First-principles data

CoPdAs (space group P4/nmm, no. 129) | r2SCAN-L | calculated band gap: 0.00 eV
ordered Hf0.5Ti0.5O2 (space group P-42_1m, no. 113) | DFT-HSE06 | calculated band gap: 3.88 eV; vs lab value: Hf0.5Ti0.5O2 (orthorhombic, Pbcn): optical gap = 3.42 eV (film, as deposited, indirect allowed transition, XPS Hf:Ti 0.48:0.52, optical absorption)
Ga4As3Sb (space group P-43m) | WC | calculated band gap: 0.00 eV; vs lab value: GaAs0.75Sb0.25 (alloy, F-43m): band gap = 1.08 eV (film, 300 K, photoemission)
Nb4W2CoNi (space group R-3m, no. 166), (0001)-plane biaxial strain: +2% | DFT (LDA) | calculated band gap: 0.00 eV
Pb2ZrO2Se2 (space group I4/mmm, no. 139), under uniaxial strain of +3% in the [110] direction, other dimensions fixed | DFT-HSE06 | calculated band gap: 1.82 eV
Ti2Fe2RhNiAl2 (space group P-4m2) | DFT-HSE06 | calculated band gap: 0.00 eV
LaAu6Si2 (space group P4/mmm, no. 123), under biaxial strain of +1.6% in the (001) plane, other dimensions fixed | DFT-HSE06 | calculated band gap: 0.00 eV
KBa2O6I (space group R-3, no. 148), -0.8% [11-20] uniaxial strain | HSE12s (remark: doubtful: the cells may differ in a second way, such as a distortion that only some of them made, so their differences needn't come from the stated change) | calculated band gap: 5.17 eV
orthorhombic cadmium titanate (space group Pnma, no. 62), -1.6% [001] uniaxial strain | DFT-r2SCAN | calculated band gap: 2.63 eV; vs lab value: unstrained CdTiO3 (Pnma): band gap = 2.8 eV (powder, diffuse reflectance)
Ba2FeO5 (space group I4mm, no. 107), up-up-down magnetic order | DFT-PBEsol | calculated band gap: 0.00 eV
HfMnPd6 (space group P4/mmm) | DFT-r2SCAN | calculated band gap: 0.00 eV
NaAgF2 (space group Pmma) | DFT-r2SCAN | calculated band gap: 1.00 eV
InYAl2N4 (space group P3m1, no. 156), under biaxial strain of +3% in the (0001) plane, other dimensions fixed | evGW@r2SCAN | calculated band gap: 2.43 eV
Ta3Ti4 (space group I4/mmm, no. 139) | DFT-HSE06 (remark: doubtful: it relaxed to a cell whose proportions differ from the given one's by over 8%) | calculated band gap: 0.00 eV
ZnSiO3 (zinc metasilicate) (space group Pnma, no. 62) | N12-SX | calculated band gap: 6.07 eV
Ag2HgBr2I2 (space group P1) | r2SCAN-L | calculated band gap: 1.38 eV